Si4C3Ge (space group Pmm2) by rev-vdW-DF2 => lattice constant a 2.831 Å, lattice constant b 3.033 Å, lattice constant c 12.84 Å, density 3.329 g/cm³, mean distance to the nearest neighbour 1.969 Å, shortest distance from Si to its first shell of neighbours 1.830 Å
Sn₄SeS₃ (space group Pm-3m, no. 221), on the lattice of Cd4SeS3 by PBE => theoretical smallest direct gap 0.360 eV; vs measured: SnS0.75Se0.25 (alloy, orthorhombic, Pnma): smallest direct gap = 1.2 eV (film, UV-Vis transmission)
Nb₃Sb (space group Pm-3n, no. 223), -1.6% uniaxial strain along [001] by PBE (remark: doubtful) => density of states within about 0.2 eV of the Fermi level 0.487 states/eV per atom
silicon dioxide (space group Ama2, no. 40) by WC => theoretical band gap 5.75 eV; vs measured: SiO2 (amorphous, fused silica): band gap = 9.0 eV (298 K)
W₂S₃Se (space group P-6m2, no. 187) by GFN1-xTB (tight binding) => volume 17.4 Å³/atom
K₂TaSbO₆ (space group P4/mmm, no. 123) by PBEsol (remark: without LO-TO splitting) => top optical phonon 816 cm-1
La₂CuP₂Se (space group P-6m2, no. 187) by LDA => density of states within about 0.2 eV of the Fermi level 0.826 states/eV per atom
HgBaBi (space group P-6m2) by rSCAN => density of states within about 0.2 eV of the Fermi level 0.882 states/eV per atom, mean Fermi velocity 3.765 10⁵ m/s
TaSiAs (space group P4/nmm, no. 129), +1% biaxial strain in the (001) plane by PBEsol => volume 16.1 Å³/atom; vs measured: unstrained TaSiAs (P4/nmm): volume = 16.03 Å³/atom (diffraction)
BaSrRuPbO₆ (space group I-4, no. 82) by MACE-MPA-0 (machine-learned potential) => energy of formation -1.88 eV/atom
W₃ReS₈ (space group P-6m2, no. 187), at 1.5 GPa by PBE+D3(BJ) => density of states within about 0.4 eV of the Fermi level 0.243 states/eV per atom
ferrous oxide (space group Fm-3m, no. 225), +3.38% shear strain between [110] and [001] by PBEsol => density of states within about 0.2 eV of the Fermi level 0.634 states/eV per atom, mean Fermi velocity 3.165 10⁵ m/s, spin polarisation near the Fermi level -94.45 %, largest spin moment on one atom 3.523 μB, energy relative to the unstrained cell 1.030 meV/atom, shear stress 0.966 GPa; vs measured: FeO (Fm-3m): ordered moment = 4.03 μB (for Fe, for the composition Fe₀.₉₉O, at 8 K, by neutron diffraction, on a powder)
Pd₃Cu (space group Cmmm, no. 65) by PET-OMat-S (machine-learned potential) => volume 14.5 Å³/atom
Ba₂S₃ (space group I4₁md, no. 109) by vdW-DF-cx => hole mass (harmonic mean over directions) 1.201 m_e
Mo₃ReTe₈ (space group Pmm2, no. 25) by rev-vdW-DF2 => theoretical band gap 0.00 eV
L10 AuAg (space group P4/mmm, no. 123), -3% uniaxial strain along [100] by PBE => volume 17.7 Å³/atom
face-centered cubic titanium, +1.6% uniaxial strain along [110] by PET-OMat-S (machine-learned potential) => energy relative to the unstrained cell 1.196 meV/atom, uniaxial stress, positive in tension 1.374 GPa
inverse perovskite La₃InN by PBE => energy of formation -0.89 eV/atom
zinc-blende scandium monophosphide by PBEsol => theoretical smallest direct gap 1.506 eV; vs measured: ScP (Fm-3m): band gap = 1.1 eV
tin triphosphide (space group R-3m, no. 166) by r2SCAN => density 4.137 g/cm³, mean distance to the nearest neighbour 2.331 Å, lattice constant a 7.396 Å, lattice constant c 10.76 Å, mean distance from the Sn site to its 6 nearest neighbours 2.823 Å; vs measured: density = 4.1 g/cm³ (273 K), a = 7.378, c = 10.512 Å (diffraction)
FeCo₄Ni (space group P3m1, no. 156), +1% biaxial strain in the (0001) plane, other dimensions held by optB88-vdW => net moment 1.59 μB/atom
PdAg₃ (space group I4/mmm, no. 139), +3% uniaxial strain along [001] by PET-OMat-S (machine-learned potential) (remark: without LO-TO splitting) => top optical phonon 166 cm-1
MgCdGa₂Al₂O₈ (space group Imm2, no. 44), -1% uniaxial strain along [100] by r2SCAN => volume 10.4 Å³/atom
SnSi5C6 (space group P3m1), -1.2% biaxial strain in the (0001) plane by GFN1-xTB (tight binding) => theoretical band gap 1.72 eV
Zn₅SSe₂Te₂ (space group R3m, no. 160) by PBE+D3(BJ) => mean electron mass 0.08 m_e
Ni₄GeSi₃ (space group Pm, no. 6) by GFN1-xTB (tight binding) (remark: doubtful: it relaxed to a cell whose proportions differ from the given one's by over 8%) => lowest optical phonon at the zone centre (negative if imaginary) 77.19 cm⁻¹
NaAu2 (space group Fd-3m) by PBE => lowest optical phonon at the zone centre (negative if imaginary) 55.50 cm⁻¹
Pb6S5Se (space group P-3m1) by LDA => volume 24.9 Å³/atom
disodium sulfide (space group P6₃/mmc, no. 194), at 8 GPa by LDA => theoretical band gap 2.25 eV
LaRe₃Si₂ (space group P6/mmm, no. 191), +1% biaxial strain in the (0001) plane by PBEsol => lattice constant a 5.490 Å, lattice constant c 3.965 Å, density 12.09 g/cm³, mean distance to the nearest neighbour 2.643 Å, shortest distance from Si to its first shell of neighbours 2.538 Å, longest distance from Si to its first shell of neighbours 2.538 Å
AgIn5S8 (space group F-43m), +2% biaxial strain in the (001) plane by PBEsol (remark: doubtful) => density of states within about 0.4 eV of the Fermi level 0.037 states/eV per atom
tetragonal Mn₃Ga, +3% uniaxial strain along [100], other dimensions held by PBEsol (remark: doubtful) => energy relative to the unstrained cell 5.922 meV/atom